Simulation summary

At the DFT (PBEsol) level, a neutral Mg vacancy (site 1 of 2) in Mg3ZnO4 in R-3m (32-atom cell) shows a mean outward shift of the defect site's first shell of neighbours of 0.128 Å and a largest shift of a host atom of 0.159 Å. At the HSEsol level, a sheet of Sn2PtS3Se3 in Cm (1 layer) shows a theoretical smallest direct gap of 1.795 eV. According to HSEsol, trigonal AlSb in P3m1 has a theoretical widest gap near the Fermi level of 1.692 eV and a theoretical gap between filled and empty levels of 1.692 eV. When AlSb (F-43m) is measured, the band gap is 1.6 eV. At the PBE+D3(BJ) level, the (001) surface plane of cubic RbF in Fm-3m (13.7 Å film) shows an ionization potential of 5.69 eV. According to DFT (PBE), monoclinic Nb6O3Si2C in C2 (remark: doubtful: it includes the strain energy of another functional's geometry) has an energy of mixing from Nb2OC and Nb2OSi in the Imm2 structure of 92.42 meV/atom. At the DFT (PBEsol) level, the (11-20) surface of AlWRu in P3m1 (7.1 Å film) shows a work function of 4.37 eV. According to r2SCAN meta-GGA, hexagonal HgZnS2 in P63mc has a theoretical widest gap near the Fermi level of 0.790 eV and a theoretical gap between filled and empty levels of 0.790 eV. At the PBEsol+D3(BJ) level, the (11-20) surface plane of rhombohedral In2GaAl2As5 in R3m (6.2 Å film) (remark: doubtful: it includes the strain energy of another functional's geometry) shows a surface energy of 0.96 J/m2. According to DFT (PBE), the (010) surface plane of monoclinic Ga2Al2P3As in Cm (9.8 Å film) has a surface energy of 0.67 J/m2. At the DFT (PBEsol) level, cubic SiC7 in P-43m shows a volume of 6.8 Å³/atom. At the PET-OMAD-S (machine-learned potential) level, the (100) surface plane of tetragonal CaPd2As2 in I4/mmm (8.6 Å film) shows a surface energy of 0.81 J/m2. According to PBE+D3(BJ), an atomically thin sheet of BeZn3Si4C4S4 has a theoretical band gap of 0.00 eV. At the PET-OMat-S (machine-learned potential) level, the (010) surface plane of orthorhombic Ca2Ge (4.8 Å film) shows a surface energy of 0.50 J/m2. According to DFT (PBEsol), orthorhombic Ta2AsP in Imm2 has a lattice constant a of 3.350 Å, a lattice constant b of 3.391 Å, a lattice constant c of 11.45 Å, a density of 11.94 g/cm³, a mean distance to the nearest neighbour of 2.537 Å and a shortest distance between two atoms of 2.508 Å. At the DFT (PBE) level, the (110) surface of CdSiBi2 in I-42d (11.5 Å film) (remark: doubtful: it includes the strain energy of another functional's geometry) shows a surface energy of 0.34 J/m2. According to DFT-LDA, the (10-11) surface plane of rhombohedral Ge3Si in R-3m (3.4 Å film, hydrogen-capped) has an ionization potential of 5.27 eV.